DFT (r2SCAN) run on NbRuZn (space group P63/mmc) finished: volume = 15.0 Å^3/atom
DFT (r2SCAN) run on Be (space group P63/mmc) finished: length of lattice vector a = 2.266 Å, c-axis lattice parameter = 3.558 Å, mass density = 1.892 g cm⁻³, average nearest-neighbor distance = 2.208 Å, distance from beryllium to the closest atom in its first coordination shell = 2.208 Å, maximum distance from Be to its first-shell neighbors = 2.266 Å [expt.: a = 2.27, c = 3.59 Å (hexagonal), density 1.848 g/cm³ (α, hexagonal, 293 K)]
r2SCAN+D3(BJ) run on Se3TeVW (space group P3m1) finished: highest spin moment of any atom = 1.055 μ_B
r2SCAN+rVV10 run on MnTe2 (space group P-3m1) finished: elastic modulus C12 = 23.25 GPa, elastic modulus C13 = 25.84 GPa, elastic modulus C33 = 40.85 GPa, elastic modulus C44 = 10.67 GPa, highest spin moment of any atom = 3.685 μ_B, Hill-averaged Poisson ratio = 0.322 [expt.: MnTe2 (pyrite, Pa-3): ordered moment 5 μB (for Mn)]
MACE-MPA-0 (machine-learned potential) run on SeV (space group P63/mmc), under biaxial strain of -2.4% in the (0001) plane (remark: not the ground state; without LO-TO splitting) finished: maximum zone-center phonon frequency (no LO-TO splitting) = 201 cm^-1
DFT (r2SCAN) run on Mo3Nb2 (space group R-3m), at 4 GPa finished: volume = 16.2 Å^3/atom
DFT (r2SCAN) run on B2CaIr2 (space group Fddd) finished: mass density = 10.12 g cm⁻³, average nearest-neighbor distance = 2.252 Å, length of lattice vector a = 5.946 Å, lattice constant b = 9.244 Å, c-axis lattice parameter = 10.66 Å, mean distance d_avg of the 24 nearest atoms from the Ca site = 3.353 Å [expt.: a = 5.877, b = 9.257, c = 10.727 Å (diffraction, on the paper's own axes)]
DFT (PBEsol) run on Br5Ca2ClLi2 (space group P1) finished: bulk modulus B = 25 GPa